DFT results

PBE gives HgCsBr3 (Pm-3m, #221) (P = 0.5 GPa) a volume per atom of 36 Å3/atom. As measured, HgCsBr3 (Pm-3m) at ambient pressure has a volume of 38.42 Å³/atom (diffraction).
PET-MAD-S 1.6 (machine-learned potential) gives ordered Ta0.5Nb0.5Sb (Imm2, #44) a volume per atom of 21 Å3/atom.
GFN1-xTB (tight binding) predicts that Pb5Se3Te2 (C2/m) (-1% biaxial strain in the (001) plane) has a volume per atom of 27 Å3/atom.
PBEsol predicts that indium metal (In) (R-3m, #166) has a volume per atom of 26 Å3/atom. In experiments on In (I4/mmm), the volume is 26.02 Å³/atom (diffraction).
GFN1-xTB (tight binding) predicts that β-gallia (C2/m, #12) (+1% (100) biaxial strain) has a volume per atom of 11 Å3/atom. In experiments on unstrained Ga2O3 (C2/m), the volume is 10.44 Å³/atom (273 K, diffraction).
PBE+U gives ZnNa6S4 (P63mc, #186) a volume per atom of 22 Å3/atom.
LDA gives Zn5HgSe6 (Pm, #6) (+1% (001) biaxial strain) a volume per atom of 23 Å3/atom.
PBE+D3 gives trisodium arsenide (Na3As) (Fm-3m, #225) (under uniaxial strain of -1.5% in the [110] direction) a volume per atom of 22 Å3/atom. In experiments on unstrained Na3As (P63/mmc), the volume is 25.17 Å³/atom (diffraction).
PBE predicts that HfBa2O4 (I4/mmm, #139) (under uniaxial strain of -3% in the [001] direction) has a volume per atom of 17 Å3/atom.
LDA predicts that CdLi3 (Fm-3m, #225) has a volume per atom of 16 Å3/atom.
r2SCAN gives HCoO2 (Cmcm, #63) a volume per atom of 8 Å3/atom. When HCoO2 (P63/mmc) is measured, the volume is 7.77 Å³/atom (diffraction).
PET-OMat-S (machine-learned potential) predicts that Pb2Si2Ge3C (Fmm2) has a volume per atom of 24 Å3/atom.
PBEsol gives ordered HgS0.5Se0.5 (Cm, #8) a volume per atom of 27 Å3/atom.
EAM (force field) gives PtNi3 (Fm-3m, #225) a volume per atom of 11 Å3/atom.
PBEsol gives BaSrHfTiO6 (F-43m) a volume per atom of 13 Å3/atom.
SevenNet-l3i5 (machine-learned potential) gives cassiterite (stannic oxide) (+2.4% (110) biaxial strain) a volume per atom of 13 Å3/atom. Experiment gives unstrained SnO2 (P42/mnm) a volume of 11.91 Å³/atom (diffraction).